Ba2InSbSe5 (Cmc2_1, orthorhombic) was studied in BEEF-vdW, where its atomic volume equals 31.7 Å³/atom. In experiments on it, the volume is 29.56 Å³/atom (153 K, diffraction).
Within optB88-vdW, Fe3Al2Si3O12 (Ia-3d, cubic) is found to have a Fe spin moment of 3.42 μB.
KYbSiS4 (P21) was studied in LAK, where its magnetic moment per atom equals 0.14 Bohr magnetons per atom.
Li2In2GeSe6 (Cc, monoclinic) was studied in SCAN, where its ΔE_f equals -0.80 eV atom⁻¹.
rock-salt hafnium carbide was studied in PBE+D3, where its G (polycrystalline average) equals 190 GPa, its aggregate Young's modulus equals 453 GPa, its isotropic Poisson's ratio equals 0.190, its elastic stiffness constant C11 equals 533 GPa, its elastic stiffness constant C12 equals 99.7 GPa and its elastic stiffness constant C13 equals 99.7 GPa. In experiments on HfC (Fm-3m), the shear modulus is 193 GPa (polycrystal, 298 K, C/Hf 0.967, adjusted to zero porosity), the Young's modulus is 421 GPa (298 K), the Poisson's ratio is 0.166 (ceramic), the C11 is 500 GPa and the C12 is 114 GPa (B1 NaCl, 298 K).
Within hybrid DFT (HSE06), IrS2 (iridium disulfide) (Pnma, orthorhombic) is found to have a unit-cell edge length a of 19.741 Å, a b of 3.571 Å and a unit-cell parameter c of 5.622 Å. Measurements on it find a = 19.791, b = 3.567, c = 5.624 Å (diffraction, on the paper's own axes).
Within r2SCAN+D4, hercynite (iron aluminate) is found to have a G (polycrystalline average) of 83.7 GPa, an aggregate Young's modulus of 222 GPa, an isotropic Poisson's ratio of 0.325, an elastic stiffness constant C11 of 280 GPa, an elastic stiffness constant C12 of 177 GPa and an elastic stiffness constant C13 of 177 GPa. In the lab, it shows a shear modulus of 83.95 GPa (spinel, 298 K, Hill average from single-crystal constants, ultrasonic pulse), a Poisson's ratio of 0.324 (spinel, 298 K, Hill average from single-crystal constants, ultrasonic pulse), a C11 of 266 GPa (single crystal, MHz ultrasonics) and a C12 of 182.5 GPa (hercynite, spinel, single crystal, 298 K).
Within vdW-DF2, KCu4AsS4 (P21) (remark: it relaxed far from the starting structure) is found to have a unit-cell edge length a of 6.725 Å, a b of 6.764 Å, a unit-cell parameter c of 10.267 Å and a β of 103.48 °.
C15 GdRh2 was studied in optB88-vdW, where its atomic volume equals 18.0 Å³/atom.
rock-salt strontium selenide (Fm-3m, cubic) (structure from r2SCAN with the rVV10 vdW correction) was studied in DFT (r2SCAN) (remark: of the electrons alone, at long wavelengths), where its refractive index n equals 2.17 and its birefringence δ equals 0.000. Experiment gives SrSe (Fm-3m) a refractive index of 2.22 (at 589 nm).
Within optB86b-vdW, TiP-type molybdenum monocarbide is found to have a unit-cell edge length a of 3.004 Å and a unit-cell parameter c of 10.677 Å. Measurements on MoC (P63/mmc) find a = 2.932, c = 10.97 Å (γ', TiP type, probably stabilised by oxygen or other impurities).
Within vdW-DF2, kesterite-type copper zinc germanium selenide is found to have a computed band-gap energy of 0.00 eV. In experiments on it, the band gap is 1.38 eV (powder, diffuse reflectance).
Within PBE0, La3CuO2S3 (Pnma, orthorhombic) is found to have a computed min. direct gap of 2.56 eV.
Within vdW-DF2, intermetallic LaIr2 (Fd-3m, cubic) is found to have a ΔE_f of -0.85 eV atom⁻¹.
Within rVV10, ilmenite magnesium titanate is found to have a computed band-gap energy of 3.48 eV. As measured, it has a band gap of 3.7 eV (geikielite).
Within rVV10, rock-salt lanthanum nitride (Fm-3m, cubic) is found to have a speed of sound for longitudinal waves of 5.68 km/s, a shear wave velocity of 3.22 km/s and a Θ_D of 399 K. In the lab, it shows a Debye temperature of 300 K (calorimetric).